monoclinic Cd₂Ni₃Sn₂ (#12), (110) facet, d_slab = 3.9 Å
functional: DFT-PBE
specific surface energy: 0.97 J m-2

PbSb2O6 (P-31m), W substituting for Sb, 1 in 12
functional: r²SCAN+rVV10
total magnetization of the cell: 1 μ_B
highest spin moment of any atom: 0.383 μ_B

cubic ILi (#225), (001) facet, d_slab = 8.9 Å
functional: HSE06@PBE
CBM depth below vacuum: 1.42 eV
observed: ILi (Fm-3m): electron affinity = 1.4 eV

orthorhombic I₅SeTl₆ (#44), dopants far apart
functional: DFT (LDA)
calculated largest energy gap near the Fermi level: 1.334 eV
calculated E_LUMO − E_HOMO: 0.000 eV

trigonal Mo₃S₄Te₄Ti (#156)
functional: PBE+D3(BJ)
DOS within ~0.4 eV of E_F: 0.376 states/eV per atom

InGaSb2 (P3m1), (11-20) surface, 6.7 Å film
functional: DFT (LDA)
remark: doubtful: it includes the strain energy of another functional's geometry
specific surface energy: 0.50 J m-2

hexagonal MoSn₂ (#180)
functional: PET-MAD-S 1.6+D3(BJ) (machine-learned potential)
heat of formation: 0.16 eV/atom

trigonal MoSSe (#164), neutral Se_Mo, 24 atoms per supercell
functional: PBE0
calculated E_LUMO − E_HOMO: 1.185 eV

AlSb (F-43m), (110) surface, 8.8 Å film
functional: DFT-r2SCAN
CBM depth below vacuum: 4.08 eV
observed: electron affinity = 3.6 eV ((110) face, photoelectric threshold minus the band gap)

CsGaS2-mC16 (C2/c), (001) surface, 13.8 Å film
functional: MACE-MPA-0 (machine-learned potential)
specific surface energy: 0.37 J m-2

trigonal GaIn₂Te₃ (#164), neutral Te_In, pure-element reservoirs, 24-atom supercell
functional: SCAN
remark: doubtful: it includes the strain energy of another functional's geometry
E_f: 0.98 eV

monoclinic O₇ScSi₂Y (#5), N_O (site 4 of 4), 14.3% N doping
functional: PBE+D2
total magnetization of the cell: 1 μ_B
highest spin moment of any atom: 0.508 μ_B

AlGa₂In₃Se₄Te₂, sheet
functional: DFT-PBEsol
remark: doubtful
CBM depth below vacuum: 3.88 eV

rhombohedral ordered Mg₀.₅Zn₀.₅O (#166), Al_Zn, site fraction 1/8
functional: DFT-PBEsol
calculated largest energy gap near the Fermi level: 2.144 eV
calculated E_LUMO − E_HOMO: 0.000 eV
observed: Mg0.5Zn0.5O (alloy): band gap = 4.5 eV (film, metastable solid solution)

monoclinic BaO₈P₂Sn (#12)
functional: PBE0
calculated largest energy gap near the Fermi level: 6.675 eV
calculated E_LUMO − E_HOMO: 6.675 eV
observed: optical gap = 3.65 eV (UV absorption edge, UV-Vis absorption)

Janus SSeSn (#156), sheet, 3-layer-thick film
functional: DFT-PBEsol
remark: doubtful
CBM depth below vacuum: 5.75 eV